Calculated properties

Formula & Space group & System & observed & Method & Remark & Result \\
\hline
NiO & Fm-3m & on the lattice of MnO & unstrained NiO (Fm-3m): ordered moment 1.8 μB (for Ni, antiferromagnetic) & RPBE & - & largest spin moment on one atom 1.622 μB \\
Zn$_{3}$Nb & Pm$\bar{3}$m, #221 & using the VZn$_{3}$ cell parameters & - & PBEsol & - & mean distance to the nearest neighbour 2.663 Å; mean distance from the Nb site to its 12 nearest neighbours 2.663 Å \\
Ni$_{6}$CoFe$_{7}$ & P4/mmm, #123 & - & - & PBEsol & - & density of states within about 0.4 eV of the Fermi level 0.961 states/eV per atom; spin polarisation near the Fermi level -18.52 %; largest spin moment on one atom 2.502 μB \\
YRu2RhSi2 & Cmmm & - & - & LDA & doubtful: it includes the strain energy of another functional's geometry & energy of formation -0.79 eV per atom \\
V$_{2}$SeS & Pmmn, #59 & biaxially strained by +0.8% in the (010) plane & - & PBEsol & - & volume 14.2 Å³ per atom \\
aluminum nitride & Fm$\bar{3}$m, #225 & P = 3 GPa & AlN (F-43m): smallest direct gap 5.93 eV (film, spectroscopic ellipsometry) & GW (G0W0@PBEsol) & - & theoretical smallest direct gap 7.313 eV \\
In$_{2}$PSb & R3m, #160 & - & - & PBE & - & lowest optical phonon at the zone centre (negative if imaginary) 40.60 cm⁻¹ \\
CaAgGe & P-62m & - & - & PET-OMAD-S (machine-learned potential) & - & energy of formation -0.47 eV per atom \\
triiron silicide & P6$_{3}$/mmc, #194 & - & Fe3Si (D03, Fm-3m): ordered moment 2.3 μB (for Fe, B site, approximate, neutron diffraction) & PBEsol & - & density of states within about 0.2 eV of the Fermi level 1.152 states/eV per atom; spin polarisation near the Fermi level 0.08 %; largest spin moment on one atom 1.555 μB \\
Ga2SbI & P-6m2 & - & - & LDA & doubtful: it includes the strain energy of another functional's geometry & energy of formation -0.06 eV per atom \\
GaAl$_{2}$InAs$_{3}$Sb & P1, #1 & ordered, space group P1, 54% unlike pairs & - & PBEsol & doubtful: it relaxed to a cell whose proportions differ from the given one's by over 8% & volume 25.5 Å³ per atom \\
ZnCaCd$_{2}$Mg$_{2}$O$_{6}$ & Cm, #8 & - & - & r²SCAN & - & volume 14.1 Å³ per atom \\
germanium disulfide & Ibam, #72 & biaxially strained by -2.4% in the (001) plane & unstrained GeS2 (phase not stated): band gap 3.4 eV & HSE06+D3(BJ) & - & theoretical band gap 2.94 eV \\
Zn$_{3}$Mg$_{2}$O$_{5}$ & R3m, #160 & - & - & LAK & doubtful: it includes the strain energy of another functional's geometry & energy of formation -2.24 eV per atom \\
rock salt scandium nitride & Fm$\bar{3}$m, #225 & biaxially strained by -2.25% in the (001) plane & unstrained ScN (Fm-3m): volume 10.94 Å³/atom (diffraction) & PBE & - & volume 11.1 Å³ per atom \\
Sn$_{2}$HfBa$_{3}$O$_{9}$ & P$\bar{3}$m1, #164 & - & - & PBEsol & - & density 7.607 g/cm³; mean distance to the nearest neighbour 2.235 Å; lattice constant a 5.848 Å; lattice constant c 7.163 Å; mean distance from the Hf site to its 6 nearest neighbours 2.062 Å \\